Relaxed structures from a DFT study of interstitial C in Bi2Se3 (R-3m)

They can include metastable forms and reference structures, such as a clean host or a free molecule. Learned potentials proposed many of the starting structures, and made any amorphous part.

A periodic cell (Bi20CSe30, charge +3, net moment 1 μB), relaxed in HSE06 with forces of up to 0.17 eV/Å left:
51
Lattice="-10.3616 3.5894 0 -4.1447 -4.7858 -9.76 -6.217 -5.9823 9.76" pbc="T T T"
Bi -12.368 -2.384 -7.79
Bi -8.252 -2.354 -7.795
Se -14.491 -3.624 -6.335
Se -6.224 -3.601 -6.262
Se -10.349 -3.529 -6.261
Se -12.425 -0.027 -6.277
Se -8.336 -4.849 -3.467
Se -10.386 -1.28 -3.493
Se -6.274 -1.267 -3.457
Se -14.546 -1.221 -3.451
Se -16.599 -4.782 -3.437
Se -12.474 -4.798 -3.432
Bi -8.403 -2.452 -1.993
Bi -4.2 -2.423 -1.974
Bi -10.428 1.134 -1.952
Bi -18.599 -6.01 -1.881
Bi -10.398 -5.983 -1.908
Bi -6.254 -6.006 -1.92
Bi -12.479 -2.422 -1.916
Bi -14.527 -5.857 -1.829
Se -8.259 -0.006 -0.068
Se -0.081 -0.043 -0.079
Se -16.586 -7.224 -0.001
Se -12.46 -7.201 0.028
Se -8.309 -7.209 0.02
Se -14.51 -3.596 0.031
Se -10.381 -3.632 -0.026
Se -6.184 -3.63 0.146
Se -4.266 -0.058 0.127
Se -12.464 -0.038 0.055
Bi -10.402 -1.104 1.734
Bi -10.376 -8.471 1.946
Bi -12.417 -4.924 1.901
Bi -8.418 -4.943 1.94
Bi -16.579 -4.817 1.932
Bi -14.745 -1.086 1.866
Bi -6.063 -1.034 1.881
Bi -2.053 -1.209 1.981
Se -10.407 -6.116 3.477
Se -14.486 -5.969 3.487
Se -6.293 -5.994 3.452
Se -4.181 -2.346 3.468
Se -8.725 -2.571 3.702
Se -12.015 -2.506 3.662
C -10.379 -2.803 4.538
Se -8.31 -7.228 6.299
Se -6.203 -3.675 6.319
Se -14.594 -3.634 6.3
Se -10.383 -3.515 6.282
Bi -12.654 -4.855 7.83
Bi -8.088 -4.865 7.851

A periodic cell (Bi20CSe30, charge +2), relaxed in HSE06 with forces of up to 0.40 eV/Å left:
51
Lattice="-10.3616 3.5894 0 -4.1447 -4.7858 -9.76 -6.217 -5.9823 9.76" pbc="T T T"
Se -14.515 -1.241 -9.668
Bi -12.428 -2.481 -7.777
Bi -8.298 -2.432 -7.755
Se -12.428 -0.056 -6.264
Se -14.498 -3.637 -6.229
Se -10.363 -3.628 -6.223
Se -6.19 -3.608 -6.244
Se -16.606 -4.847 -3.426
Se -12.452 -4.835 -3.413
Se -8.303 -4.843 -3.441
Se -6.2 -1.261 -3.371
Se -14.51 -1.213 -3.365
Se -10.375 -1.202 -3.378
C -2.1 -1.226 -2.745
Bi -18.663 -6.021 -1.87
Bi -14.535 -6.013 -1.896
Bi -10.376 -6.015 -1.898
Bi -6.245 -6.026 -1.915
Bi -8.318 -2.452 -1.913
Bi -12.445 -2.434 -1.892
Bi -4.217 -2.455 -1.711
Bi -10.294 1.119 -1.706
Se -12.442 -7.277 0.015
Se -8.283 -7.203 0.042
Se -10.35 -3.642 0.048
Se -6.165 -3.595 0.003
Se -8.367 -0.017 0.018
Se -16.576 -7.231 0.066
Se -14.508 -3.643 0.061
Se -12.457 -0.051 0.083
Se -4.169 -0.048 0.079
Bi -16.572 -4.855 1.906
Bi -12.505 -4.763 1.925
Bi -8.315 -4.836 1.933
Bi -10.352 -8.441 1.959
Bi -10.368 -1.26 2.009
Bi -14.474 -1.213 1.971
Bi -2.048 -1.228 2.02
Bi -6.185 -1.244 2.051
Se -14.496 -5.999 3.479
Se -10.363 -5.982 3.461
Se -6.197 -6.019 3.463
Se -12.456 -2.454 3.518
Se -8.293 -2.433 3.5
Se -4.162 -2.426 3.544
Se -8.284 -7.168 5.317
Se -14.548 -3.662 6.412
Se -10.345 -3.666 6.387
Se -6.272 -3.675 6.399
Bi -12.42 -4.826 7.885
Bi -8.311 -4.757 8.054

A periodic cell (Bi20CSe30, charge +1, net moment 1 μB), relaxed in HSE06 with forces of up to 0.20 eV/Å left:
51
Lattice="-10.3616 3.5894 0 -4.1447 -4.7858 -9.76 -6.217 -5.9823 9.76" pbc="T T T"
Se -14.509 -1.229 -9.667
Bi -12.423 -2.505 -7.79
Bi -8.298 -2.426 -7.758
Se -6.204 -3.608 -6.251
Se -12.421 -0.048 -6.273
Se -14.496 -3.644 -6.233
Se -10.369 -3.628 -6.235
Se -16.593 -4.835 -3.405
Se -12.446 -4.839 -3.402
Se -8.314 -4.818 -3.415
Se -14.499 -1.19 -3.359
Se -10.384 -1.184 -3.364
Se -6.175 -1.239 -3.358
C -2.098 -1.309 -2.702
Bi -18.649 -6.005 -1.866
Bi -14.523 -6.021 -1.884
Bi -10.373 -6.024 -1.887
Bi -6.223 -5.997 -1.891
Bi -12.44 -2.419 -1.895
Bi -8.304 -2.422 -1.891
Bi -4.119 -2.38 -1.742
Bi -10.407 1.21 -1.748
Se -12.443 -7.303 0.011
Se -8.291 -7.201 0.049
Se -14.535 -3.633 0.026
Se -10.352 -3.628 0.032
Se -16.577 -7.228 0.067
Se -6.221 -3.619 0.057
Se -12.426 -0.054 0.085
Se -8.312 -0.035 0.082
Se -4.172 -0.039 0.094
Bi -16.563 -4.83 1.91
Bi -12.466 -4.788 1.918
Bi -8.281 -4.806 1.905
Bi -10.366 -8.412 1.963
Bi -10.352 -1.264 2.003
Bi -14.496 -1.215 1.964
Bi -6.212 -1.25 2.018
Bi -2.061 -1.237 2.028
Se -10.404 -5.971 3.439
Se -6.191 -6.002 3.445
Se -14.494 -5.994 3.467
Se -12.451 -2.468 3.491
Se -8.285 -2.442 3.51
Se -4.143 -2.442 3.531
Se -8.345 -7.297 5.31
Se -10.347 -3.693 6.411
Se -6.272 -3.693 6.404
Se -14.559 -3.628 6.414
Bi -12.455 -4.821 7.891
Bi -8.303 -4.871 7.999

A periodic cell (Bi20CSe30, net moment 2 μB), relaxed in HSE06 with forces of up to 0.11 eV/Å left:
51
Lattice="-10.3616 3.5894 0 -4.1447 -4.7858 -9.76 -6.217 -5.9823 9.76" pbc="T T T"
Se -14.501 -1.224 -9.653
Bi -12.424 -2.48 -7.792
Bi -8.29 -2.418 -7.762
Se -12.424 -0.077 -6.315
Se -14.492 -3.636 -6.235
Se -10.365 -3.621 -6.24
Se -6.204 -3.609 -6.243
Se -16.586 -4.842 -3.394
Se -12.444 -4.85 -3.4
Se -8.323 -4.834 -3.395
Se -14.48 -1.185 -3.36
Se -10.402 -1.189 -3.378
Se -6.163 -1.237 -3.372
C -2.087 -1.255 -2.638
Bi -14.52 -6.052 -1.881
Bi -10.373 -6.05 -1.879
Bi -18.657 -6.021 -1.88
Bi -6.216 -5.995 -1.882
Bi -12.438 -2.434 -1.892
Bi -8.296 -2.405 -1.883
Bi -4.057 -2.365 -1.768
Bi -10.478 1.204 -1.764
Se -8.29 -7.207 0.042
Se -14.543 -3.629 0.009
Se -10.346 -3.63 0.034
Se -16.57 -7.234 0.059
Se -12.447 -7.244 0.069
Se -6.238 -3.62 0.058
Se -12.422 -0.056 0.091
Se -8.291 -0.081 0.075
Se -4.181 -0.034 0.12
Bi -16.565 -4.85 1.912
Bi -12.462 -4.814 1.908
Bi -8.278 -4.803 1.904
Bi -10.377 -8.406 1.953
Bi -10.348 -1.26 2.002
Bi -14.49 -1.221 1.956
Bi -6.234 -1.244 2.001
Bi -2.07 -1.24 2.035
Se -10.424 -5.964 3.434
Se -6.172 -6.01 3.431
Se -14.499 -5.987 3.486
Se -12.448 -2.438 3.485
Se -8.292 -2.448 3.52
Se -4.142 -2.447 3.524
Se -8.294 -7.139 5.327
Se -10.363 -3.714 6.406
Se -6.261 -3.708 6.4
Se -14.579 -3.639 6.397
Bi -12.483 -4.83 7.878
Bi -8.313 -4.95 7.996

A periodic cell (Bi20CSe30, charge -1, net moment 1 μB), relaxed in HSE06 with forces of up to 0.19 eV/Å left:
51
Lattice="-10.3616 3.5894 0 -4.1447 -4.7858 -9.76 -6.217 -5.9823 9.76" pbc="T T T"
Bi -12.479 -2.395 -7.888
Bi -8.285 -2.356 -7.854
Se -10.472 -3.542 -6.359
Se -14.494 -3.554 -6.294
Se -6.176 -3.572 -6.309
Se -12.474 -0.033 -6.284
Se -8.323 -4.279 -4.307
Se -16.609 -4.791 -3.386
Se -12.366 -4.779 -3.357
Se -14.644 -1.209 -3.357
Se -10.557 -1.191 -3.389
Se -6.108 -1.166 -3.405
C -8.31 -4.952 -2.565
Bi -8.336 -2.599 -2.061
Bi -18.655 -6.02 -1.899
Bi -14.491 -5.952 -1.867
Bi -12.537 -2.38 -1.872
Bi -4.158 -2.382 -1.872
Bi -10.407 1.163 -1.869
Bi -10.232 -5.982 -1.775
Bi -6.394 -6.001 -1.787
Se -10.413 -10.74 0.009
Se -8.305 -0.082 0.005
Se -4.144 0.01 0.042
Se -16.563 -7.153 0.056
Se -12.489 -7.179 0.093
Se -8.287 -7.23 0.107
Se -10.421 -3.57 0.092
Se -6.192 -3.552 0.062
Se -12.425 0.008 0.074
Se -14.502 -3.626 0.153
Bi -10.374 -1.204 1.95
Bi -6.25 -1.198 1.915
Bi -2.074 -1.213 1.949
Bi -10.351 -8.356 1.966
Bi -16.56 -4.813 2.018
Bi -8.301 -4.77 1.975
Bi -12.446 -4.747 1.978
Bi -14.528 -1.188 1.98
Se -14.514 -6.007 3.526
Se -10.312 -5.968 3.504
Se -6.223 -5.953 3.506
Se -12.429 -2.363 3.513
Se -8.285 -2.386 3.491
Se -4.154 -2.348 3.483
Se -8.287 -7.166 6.374
Se -14.518 -3.638 6.368
Se -10.381 -3.561 6.384
Se -6.197 -3.577 6.386
Bi -12.43 -4.821 7.899
Bi -8.29 -4.764 7.886

A periodic cell (Bi20CSe30, charge -2), relaxed in HSE06 with forces of up to 0.12 eV/Å left:
51
Lattice="-10.3616 3.5894 0 -4.1447 -4.7858 -9.76 -6.217 -5.9823 9.76" pbc="T T T"
Bi -12.46 -2.185 -8.018
Bi -8.212 -2.487 -7.8
Se -14.524 -3.488 -6.453
Se -6.039 -3.698 -6.429
Se -10.16 -3.645 -6.302
Se -12.254 0.038 -6.271
Se -10.345 -1.424 -3.575
Se -12.361 -4.845 -3.461
Se -14.425 -1.178 -3.481
Se -6.246 -1.19 -3.473
Se -8.248 -4.835 -3.443
Se -16.488 -4.727 -3.433
Bi -10.458 1.056 -2.091
Bi -6.145 -5.994 -1.961
Bi -14.529 -5.936 -1.977
Bi -8.285 -2.431 -1.952
Bi -10.356 -6.012 -1.885
Bi -12.417 -2.434 -1.949
Bi -4.194 -2.403 -1.923
Bi -18.69 -5.995 -1.46
Se -0.748 -0.403 -0.25
Se -8.399 0.055 -0.062
Se -12.325 -7.256 -0.029
Se -16.403 -7.192 0.037
Se -14.467 -3.589 -0.027
Se -10.328 -3.584 -0.001
Se -6.226 -3.561 -0.022
Se -12.527 -0.08 -0.036
Se -4.254 0.009 -0.032
Se -8.151 -7.045 0.052
C -19.911 -6.713 0.406
Bi -10.136 -8.527 1.772
Bi -12.351 -4.801 1.941
Bi -14.579 -1.217 1.886
Bi -10.395 -1.153 1.869
Bi -6.25 -1.144 1.92
Bi -16.458 -4.772 1.968
Bi -8.328 -4.726 2.008
Bi -2.258 -1.319 2.027
Se -12.466 -2.353 3.395
Se -14.404 -6 3.468
Se -6.234 -5.996 3.482
Se -10.334 -5.791 3.516
Se -4.41 -2.522 3.53
Se -8.356 -2.26 3.459
Se -8.406 -7.196 6.238
Se -10.608 -3.472 6.215
Se -6.191 -3.696 6.506
Se -14.637 -3.499 6.495
Bi -8.464 -4.709 7.716
Bi -12.502 -4.774 7.832

A periodic cell (Bi20CSe30, charge +2, net moment 2 μB), relaxed in HSE06 with forces of up to 0.17 eV/Å left:
51
Lattice="-10.3616 3.5894 0 -4.1447 -4.7858 -9.76 -6.217 -5.9823 9.76" pbc="T T T"
Bi -12.439 -2.384 -7.863
Bi -8.435 -2.229 -7.87
Se -14.46 -3.612 -6.287
Se -10.366 -3.516 -6.32
Se -6.091 -3.546 -6.307
Se -12.387 0.064 -6.348
C -5.544 -3.28 -4.529
Se -4.425 -4.522 -3.678
Se -6.048 -1.619 -3.727
Se -16.574 -4.774 -3.458
Se -12.375 -4.789 -3.462
Se -8.323 -4.811 -3.437
Se -10.284 -1.214 -3.437
Bi -18.669 -5.97 -1.987
Bi -10.363 -6.057 -1.93
Bi -6.274 -5.981 -1.927
Bi -14.476 -5.947 -1.926
Bi -12.213 -2.505 -1.874
Bi -8.222 -2.418 -1.941
Bi -10.285 1.228 -1.919
Bi -4.037 -2.27 -1.73
Se -10.402 -3.513 -0.138
Se -10.34 -10.746 -0.01
Se -12.425 -7.154 0.002
Se -8.251 -7.131 -0.024
Se -6.183 -3.554 0.015
Se -14.469 -3.541 -0.028
Se -12.4 0.046 0.033
Se -8.24 0.007 0.015
Se -4.105 0.044 0.02
Se -16.501 -7.175 0.06
Bi -10.221 -8.284 1.838
Bi -16.542 -4.76 1.898
Bi -12.44 -4.77 1.922
Bi -2.019 -1.369 1.894
Bi -14.476 -1.216 1.927
Bi -6.173 -1.161 1.909
Bi -8.186 -4.765 1.982
Bi -10.275 -1.189 1.979
Se -10.316 -5.929 3.421
Se -4.098 -2.403 3.441
Se -14.505 -5.884 3.485
Se -6.217 -5.925 3.483
Se -12.397 -2.382 3.45
Se -8.228 -2.358 3.484
Se -14.485 -3.565 6.266
Se -10.339 -3.555 6.308
Se -6.189 -3.618 6.267
Se -8.262 -7.173 6.361
Bi -12.414 -4.725 7.772
Bi -8.282 -4.759 7.856

A periodic cell (Bi20CSe30, charge +4), relaxed in DD-RSH-CAM:
51
Lattice="-10.3616 3.5894 0 -4.1447 -4.7858 -9.76 -6.217 -5.9823 9.76" pbc="T T T"
Bi -12.38 -2.563 -7.923
Bi -8.374 -2.587 -7.919
Se -6.257 -3.586 -6.359
Se -10.366 -3.709 -6.315
Se -14.442 -3.575 -6.291
Se -11.931 0.019 -6.051
C -10.313 -0.439 -5.281
Se -16.568 -4.824 -3.559
Se -10.331 -1.157 -3.568
Se -12.462 -4.828 -3.517
Se -8.277 -4.776 -3.509
Se -6.171 -1.252 -3.462
Se -14.544 -1.212 -3.526
Bi -18.659 -5.968 -1.975
Bi -14.582 -6.006 -2.046
Bi -10.397 -5.979 -2.022
Bi -6.249 -6.02 -1.997
Bi -12.617 -2.436 -1.962
Bi -8.04 -2.472 -1.929
Bi -4.064 -2.435 -1.936
Bi -10.368 1.385 -1.856
Se -16.57 -7.184 -0.05
Se -14.438 -3.558 -0.115
Se -6.258 -3.611 -0.102
Se -8.278 -7.196 0.01
Se -12.401 -0.023 -0.04
Se -4.125 0.021 0.017
Se -12.376 -7.211 0.095
Se -10.452 -3.627 0.095
Se -8.286 0.053 0.058
Bi -16.579 -4.647 1.675
Bi -10.571 -8.241 1.834
Bi -12.261 -4.614 1.843
Bi -2.031 -1.234 1.915
Bi -8.245 -4.777 1.96
Bi -6.198 -1.298 1.957
Bi -14.406 -1.171 1.966
Bi -10.303 -1.163 1.962
Se -6.172 -5.987 3.407
Se -10.375 -5.934 3.445
Se -8.267 -2.401 3.506
Se -4.094 -2.406 3.489
Se -12.396 -2.339 3.496
Se -14.893 -6.085 3.712
Se -10.387 -3.622 6.233
Se -6.232 -3.579 6.25
Se -8.285 -7.162 6.276
Se -14.52 -3.569 6.278
Bi -8.302 -4.766 7.785
Bi -12.442 -4.741 7.801
Se -16.554 -2.411 9.723

A periodic cell (Bi20CSe30, charge +3, net moment 1 μB), relaxed in DD-RSH-CAM with forces of up to 0.15 eV/Å left:
51
Lattice="-10.3616 3.5894 0 -4.1447 -4.7858 -9.76 -6.217 -5.9823 9.76" pbc="T T T"
Bi -12.371 -2.385 -7.782
Bi -8.254 -2.359 -7.788
Se -14.493 -3.628 -6.32
Se -12.426 -0.026 -6.259
Se -6.222 -3.6 -6.246
Se -10.351 -3.537 -6.248
Se -8.337 -4.852 -3.486
Se -16.597 -4.786 -3.451
Se -10.387 -1.281 -3.508
Se -6.274 -1.264 -3.473
Se -14.547 -1.223 -3.467
Se -12.475 -4.803 -3.444
Bi -8.398 -2.454 -1.999
Bi -4.199 -2.421 -1.982
Bi -10.427 1.136 -1.96
Bi -18.604 -6.009 -1.887
Bi -10.397 -5.989 -1.915
Bi -6.255 -6.006 -1.927
Bi -12.478 -2.421 -1.924
Bi -14.527 -5.859 -1.828
Se -8.259 -0.009 -0.067
Se -0.078 -0.045 -0.075
Se -16.588 -7.225 0.002
Se -12.46 -7.205 0.029
Se -8.309 -7.208 0.02
Se -14.513 -3.593 0.032
Se -10.381 -3.631 -0.027
Se -6.182 -3.63 0.142
Se -4.265 -0.059 0.129
Se -12.468 -0.034 0.05
Bi -10.4 -1.105 1.731
Bi -12.419 -4.917 1.905
Bi -8.411 -4.936 1.94
Bi -16.581 -4.817 1.94
Bi -14.731 -1.091 1.873
Bi -6.074 -1.047 1.885
Bi -10.375 -8.468 1.951
Bi -2.057 -1.208 1.987
Se -10.405 -6.108 3.488
Se -14.485 -5.965 3.502
Se -6.288 -5.989 3.464
Se -4.183 -2.35 3.483
Se -8.726 -2.558 3.711
Se -12.015 -2.501 3.672
C -10.379 -2.791 4.547
Se -8.31 -7.228 6.281
Se -6.207 -3.677 6.302
Se -14.588 -3.634 6.286
Se -10.381 -3.518 6.282
Bi -12.646 -4.854 7.828
Bi -8.097 -4.866 7.848

A periodic cell (Bi20CSe30, charge +2), relaxed in DD-RSH-CAM with forces of up to 0.35 eV/Å left:
51
Lattice="-10.3616 3.5894 0 -4.1447 -4.7858 -9.76 -6.217 -5.9823 9.76" pbc="T T T"
Se -14.514 -1.24 -9.668
Bi -12.429 -2.483 -7.775
Bi -8.297 -2.431 -7.75
Se -14.496 -3.634 -6.212
Se -10.363 -3.627 -6.211
Se -6.189 -3.608 -6.231
Se -12.429 -0.059 -6.249
Se -8.306 -4.844 -3.456
Se -16.603 -4.848 -3.441
Se -12.451 -4.836 -3.429
Se -6.196 -1.262 -3.386
Se -14.51 -1.21 -3.377
Se -10.377 -1.201 -3.394
C -2.101 -1.226 -2.738
Bi -18.661 -6.019 -1.875
Bi -14.531 -6.015 -1.901
Bi -10.377 -6.019 -1.903
Bi -6.244 -6.024 -1.92
Bi -12.443 -2.434 -1.898
Bi -8.316 -2.449 -1.916
Bi -4.201 -2.444 -1.726
Bi -10.313 1.128 -1.724
Se -12.441 -7.271 0.021
Se -8.283 -7.201 0.043
Se -6.168 -3.598 0.006
Se -8.363 -0.022 0.02
Se -16.575 -7.233 0.065
Se -14.51 -3.642 0.06
Se -10.35 -3.641 0.05
Se -12.455 -0.053 0.084
Se -4.17 -0.048 0.081
Bi -16.573 -4.856 1.91
Bi -12.501 -4.767 1.929
Bi -8.31 -4.832 1.936
Bi -10.353 -8.439 1.963
Bi -10.368 -1.258 2.015
Bi -14.477 -1.212 1.977
Bi -2.049 -1.23 2.027
Bi -6.188 -1.243 2.052
Se -14.496 -5.996 3.491
Se -10.363 -5.982 3.479
Se -6.196 -6.02 3.48
Se -12.456 -2.452 3.531
Se -8.293 -2.431 3.514
Se -4.16 -2.427 3.559
Se -8.286 -7.17 5.314
Se -14.551 -3.66 6.399
Se -10.345 -3.671 6.375
Se -6.274 -3.682 6.386
Bi -12.426 -4.828 7.881
Bi -8.313 -4.775 8.04

A periodic cell (Bi20CSe30, charge +1, net moment 1 μB), relaxed in DD-RSH-CAM with forces of up to 0.28 eV/Å left:
51
Lattice="-10.3616 3.5894 0 -4.1447 -4.7858 -9.76 -6.217 -5.9823 9.76" pbc="T T T"
Se -14.508 -1.229 -9.666
Bi -12.423 -2.505 -7.786
Bi -8.298 -2.425 -7.752
Se -12.421 -0.05 -6.255
Se -14.495 -3.642 -6.216
Se -10.369 -3.626 -6.22
Se -6.203 -3.608 -6.234
Se -16.592 -4.836 -3.421
Se -12.447 -4.84 -3.418
Se -8.316 -4.819 -3.433
Se -14.5 -1.192 -3.376
Se -10.382 -1.186 -3.382
Se -6.175 -1.241 -3.375
C -2.098 -1.305 -2.702
Bi -18.65 -6.004 -1.872
Bi -14.522 -6.022 -1.889
Bi -10.374 -6.025 -1.893
Bi -6.224 -5.997 -1.897
Bi -12.44 -2.418 -1.901
Bi -8.303 -2.422 -1.896
Bi -4.116 -2.379 -1.751
Bi -10.411 1.21 -1.757
Se -12.443 -7.297 0.015
Se -8.291 -7.2 0.05
Se -14.535 -3.631 0.026
Se -10.352 -3.627 0.033
Se -16.577 -7.229 0.067
Se -6.219 -3.618 0.057
Se -12.426 -0.055 0.086
Se -8.311 -0.038 0.083
Se -4.173 -0.04 0.095
Bi -16.563 -4.832 1.914
Bi -12.465 -4.788 1.923
Bi -8.28 -4.804 1.91
Bi -10.367 -8.411 1.967
Bi -10.353 -1.263 2.01
Bi -14.497 -1.214 1.971
Bi -6.212 -1.249 2.024
Bi -2.061 -1.237 2.032
Se -14.493 -5.991 3.482
Se -10.403 -5.969 3.458
Se -6.191 -6.005 3.463
Se -12.451 -2.468 3.508
Se -8.285 -2.442 3.526
Se -4.142 -2.441 3.548
Se -8.346 -7.296 5.297
Se -10.348 -3.693 6.393
Se -6.273 -3.694 6.387
Se -14.558 -3.628 6.399
Bi -12.455 -4.821 7.885
Bi -8.305 -4.874 7.99

A periodic cell (Bi20CSe30, net moment 2 μB), relaxed in DD-RSH-CAM with forces of up to 0.13 eV/Å left:
51
Lattice="-10.3616 3.5894 0 -4.1447 -4.7858 -9.76 -6.217 -5.9823 9.76" pbc="T T T"
Se -14.5 -1.224 -9.654
Bi -12.425 -2.48 -7.786
Bi -8.29 -2.418 -7.755
Se -12.424 -0.074 -6.297
Se -14.492 -3.634 -6.217
Se -10.365 -3.619 -6.224
Se -6.203 -3.607 -6.225
Se -12.445 -4.851 -3.416
Se -16.585 -4.843 -3.41
Se -8.324 -4.836 -3.412
Se -14.481 -1.187 -3.378
Se -10.401 -1.191 -3.396
Se -6.165 -1.237 -3.39
C -2.087 -1.256 -2.636
Bi -14.519 -6.053 -1.887
Bi -10.373 -6.051 -1.884
Bi -18.657 -6.022 -1.885
Bi -6.216 -5.995 -1.888
Bi -12.437 -2.434 -1.898
Bi -8.296 -2.406 -1.889
Bi -4.059 -2.366 -1.776
Bi -10.476 1.203 -1.772
Se -8.289 -7.207 0.042
Se -14.543 -3.628 0.009
Se -10.347 -3.629 0.035
Se -16.57 -7.234 0.058
Se -12.447 -7.244 0.07
Se -6.237 -3.619 0.058
Se -12.423 -0.056 0.09
Se -8.292 -0.082 0.075
Se -4.182 -0.034 0.12
Bi -16.564 -4.852 1.916
Bi -12.461 -4.814 1.913
Bi -8.277 -4.802 1.908
Bi -10.378 -8.406 1.958
Bi -10.349 -1.258 2.008
Bi -14.491 -1.22 1.962
Bi -6.233 -1.244 2.008
Bi -2.07 -1.24 2.041
Se -6.173 -6.012 3.45
Se -14.497 -5.985 3.503
Se -10.422 -5.962 3.452
Se -12.449 -2.438 3.501
Se -8.292 -2.448 3.536
Se -4.142 -2.446 3.541
Se -8.294 -7.14 5.318
Se -10.365 -3.714 6.388
Se -6.259 -3.708 6.382
Se -14.578 -3.64 6.379
Bi -12.483 -4.83 7.872
Bi -8.313 -4.948 7.987

A periodic cell (Bi20CSe30, charge -1, net moment 1 μB), relaxed in DD-RSH-CAM:
51
Lattice="-10.3616 3.5894 0 -4.1447 -4.7858 -9.76 -6.217 -5.9823 9.76" pbc="T T T"
Bi -12.48 -2.394 -7.884
Bi -8.285 -2.356 -7.851
Se -14.492 -3.551 -6.277
Se -6.176 -3.574 -6.29
Se -10.472 -3.539 -6.342
Se -12.476 -0.032 -6.268
Se -8.324 -4.285 -4.317
Se -16.609 -4.793 -3.404
Se -12.368 -4.779 -3.377
Se -14.643 -1.211 -3.376
Se -10.555 -1.193 -3.405
Se -6.111 -1.169 -3.421
C -8.31 -4.952 -2.562
Bi -8.336 -2.595 -2.065
Bi -18.654 -6.02 -1.905
Bi -14.491 -5.951 -1.873
Bi -12.537 -2.381 -1.878
Bi -4.158 -2.384 -1.878
Bi -10.405 1.162 -1.875
Bi -10.238 -5.983 -1.781
Bi -6.388 -6.002 -1.793
Se -10.413 -10.74 0.008
Se -8.305 -0.082 0.007
Se -4.144 0.009 0.04
Se -16.564 -7.154 0.055
Se -12.487 -7.178 0.092
Se -8.287 -7.229 0.106
Se -10.42 -3.57 0.093
Se -6.193 -3.553 0.062
Se -12.426 0.008 0.072
Se -14.502 -3.626 0.154
Bi -6.25 -1.198 1.92
Bi -10.352 -8.355 1.971
Bi -16.561 -4.811 2.024
Bi -8.3 -4.771 1.982
Bi -12.446 -4.748 1.984
Bi -14.528 -1.188 1.986
Bi -10.374 -1.203 1.956
Bi -2.073 -1.214 1.954
Se -14.515 -6.006 3.541
Se -10.313 -5.966 3.52
Se -6.222 -5.952 3.524
Se -12.428 -2.362 3.529
Se -8.285 -2.384 3.508
Se -4.155 -2.344 3.499
Se -8.287 -7.167 6.36
Se -14.518 -3.639 6.35
Se -10.382 -3.562 6.369
Se -6.197 -3.578 6.369
Bi -12.432 -4.821 7.894
Bi -8.29 -4.763 7.88

A periodic cell (Bi20CSe30, charge -2), relaxed in DD-RSH-CAM with forces of up to 0.11 eV/Å left:
51
Lattice="-10.3616 3.5894 0 -4.1447 -4.7858 -9.76 -6.217 -5.9823 9.76" pbc="T T T"
Bi -12.458 -2.193 -8.014
Bi -8.21 -2.484 -7.795
Se -6.039 -3.695 -6.413
Se -14.521 -3.489 -6.434
Se -10.167 -3.641 -6.294
Se -12.258 0.039 -6.263
Se -10.345 -1.423 -3.592
Se -12.36 -4.846 -3.475
Se -8.249 -4.837 -3.459
Se -14.425 -1.179 -3.497
Se -6.246 -1.192 -3.488
Se -16.5 -4.734 -3.441
Bi -10.458 1.057 -2.095
Bi -6.146 -5.992 -1.967
Bi -14.528 -5.938 -1.982
Bi -12.416 -2.433 -1.954
Bi -8.285 -2.431 -1.957
Bi -10.354 -6.013 -1.89
Bi -4.194 -2.403 -1.927
Bi -18.689 -5.994 -1.467
Se -0.744 -0.4 -0.245
Se -8.398 0.054 -0.063
Se -12.328 -7.255 -0.031
Se -16.401 -7.192 0.037
Se -14.467 -3.59 -0.028
Se -10.329 -3.584 0
Se -6.227 -3.562 -0.021
Se -12.526 -0.079 -0.034
Se -4.254 0.008 -0.03
Se -8.15 -7.044 0.052
C -19.907 -6.71 0.411
Bi -10.141 -8.519 1.777
Bi -12.353 -4.801 1.945
Bi -14.579 -1.217 1.892
Bi -10.396 -1.152 1.873
Bi -6.253 -1.146 1.924
Bi -16.457 -4.772 1.973
Bi -8.326 -4.727 2.015
Bi -2.257 -1.32 2.035
Se -12.466 -2.352 3.411
Se -14.403 -5.998 3.486
Se -6.232 -5.995 3.498
Se -10.334 -5.798 3.53
Se -4.41 -2.52 3.546
Se -8.358 -2.26 3.474
Se -8.407 -7.198 6.221
Se -10.607 -3.473 6.2
Se -6.188 -3.695 6.489
Se -14.636 -3.498 6.478
Bi -8.461 -4.71 7.711
Bi -12.503 -4.774 7.826

A periodic cell (Bi20CSe30, charge +2, net moment 2 μB), relaxed in DD-RSH-CAM with forces of up to 0.37 eV/Å left:
51
Lattice="-10.3616 3.5894 0 -4.1447 -4.7858 -9.76 -6.217 -5.9823 9.76" pbc="T T T"
Bi -12.442 -2.385 -7.856
Bi -8.415 -2.235 -7.861
Se -14.458 -3.603 -6.278
Se -10.361 -3.519 -6.313
Se -6.107 -3.55 -6.304
Se -12.391 0.062 -6.343
C -5.542 -3.265 -4.516
Se -4.408 -4.516 -3.667
Se -6.05 -1.598 -3.706
Se -16.572 -4.767 -3.474
Se -12.384 -4.778 -3.479
Se -8.311 -4.812 -3.447
Se -10.295 -1.215 -3.441
Bi -18.666 -5.971 -1.999
Bi -10.361 -6.035 -1.937
Bi -6.261 -5.98 -1.926
Bi -14.479 -5.941 -1.941
Bi -12.251 -2.485 -1.893
Bi -8.235 -2.422 -1.93
Bi -10.285 1.226 -1.929
Bi -4.041 -2.277 -1.727
Se -10.403 -3.51 -0.126
Se -20.694 -7.158 -0.015
Se -16.513 -7.205 0.028
Se -12.426 -7.149 -0.006
Se -8.252 -7.138 -0.028
Se -14.47 -3.552 -0.024
Se -6.184 -3.562 0.019
Se -12.393 0.033 0.025
Se -8.238 0.006 0.013
Se -4.1 0.051 0.03
Bi -10.232 -8.295 1.827
Bi -16.541 -4.757 1.903
Bi -12.434 -4.77 1.927
Bi -2.012 -1.352 1.897
Bi -14.476 -1.213 1.933
Bi -6.173 -1.166 1.922
Bi -8.197 -4.764 1.972
Bi -10.278 -1.189 1.981
Se -10.315 -5.937 3.429
Se -14.505 -5.88 3.499
Se -6.215 -5.942 3.485
Se -12.395 -2.379 3.463
Se -8.232 -2.366 3.496
Se -4.094 -2.401 3.453
Se -14.474 -3.578 6.254
Se -10.332 -3.563 6.3
Se -6.193 -3.609 6.253
Se -8.266 -7.18 6.353
Bi -8.27 -4.763 7.847
Bi -12.405 -4.718 7.787
